AsB4N2P (P1) by LAK → average DOS within approximately ±0.4 eV of the Fermi level 0.099 states/eV per atom
ordered Ge0.25Si0.75 (P2/m), neutral Si vacancy (V_Si) (next to 2 Ge and 2 Si), 32-atom supercell, Si-rich conditions by PBE (remark: doubtful: it includes the strain energy of another functional's geometry) → formation energy E_f 2.43 eV
CdMgO3Zn (P1) by PBEsol → electron band mass 0.19 mₑ
ordered W0.5Mo0.5Si2(110) surface (Cmme), film thickness 5.9 Å by PBEsol → surface energy γ 2.75 J m⁻²
GaLi2 (Cmcm) by PBEsol → cell length a 4.469 angstrom, lattice constant b 9.351 angstrom, cell length c 4.296 angstrom, crystallographic density Dx 3.093 g/cm^3, mean NN distance 2.627 angstrom, minimum distance between any two atoms 2.592 angstrom; vs measured: a = 4.562, b = 9.542, c = 4.364 Å (X-ray diffraction, on the paper's own axes)
TiSn3S7Se (Cm), sheet, 2 layers by r2SCAN+D3(BJ) → cleaving energy 0.31 J m⁻²
rhombohedral tungsten disulfide, isolated sheet, 1-layer-thick film by PBE+D3(BJ) → computed VBM–CBM gap 1.92 eV; vs measured: WS2 (R3m): optical gap 2.12 eV (nanostructure, 1 layer, 12 K, reflection contrast)
Fe3Ni2 (C2/m), neutral Ni vacancy (V_Ni), 30-atom supercell, Ni-rich conditions by PBE → formation energy E_f 1.83 eV
h-zirconium ruthenium phosphide(10-10) surface (P-62m), film thickness 5.6 Å by PBEsol → mean NN distance 2.495 angstrom, distance between the top and bottom atomic planes of the slab 4.322 angstrom, minimum distance between any two atoms 2.407 angstrom
lonsdaleite (C) (P63/mmc) by PBEsol → K0 452 GPa; vs measured: C (diamond, Fd-3m): bulk modulus 443 GPa
AlO6ScY2 (R3) by MACE-MPA-0 (machine-learned potential) → average volume per atom 12.4 Å³ per atom
K2NiF4-type barium orthostannate(001) surface, film thickness 19.8 Å by LDA → computed VBM–CBM gap 2.72 eV
Sc4AlN5 (I4/m) by MACE-MPA-0 (machine-learned potential) → average volume per atom 10.9 Å³ per atom
Ni7Si4 (P-6m2) by PBEsol (remark: doubtful: the average over energy may be far from the value at the Fermi level itself, and can even change the other way) → average DOS within approximately ±0.4 eV of the Fermi level 0.478 states/eV per atom
HfTaC2 (P4/mmm), N substituting for C (next to 2 Hf and 4 Ta), 6.25% N by r2SCAN+rVV10 → average DOS within approximately ±0.4 eV of the Fermi level 0.229 states/eV per atom
GeSi11 (Cm), neutral Si vacancy (site 1 of 11), 36-atom cell by PBE (remark: doubtful) → total magnetization of the cell 0.100 μB, maximum atom-resolved spin moment 0.015 μB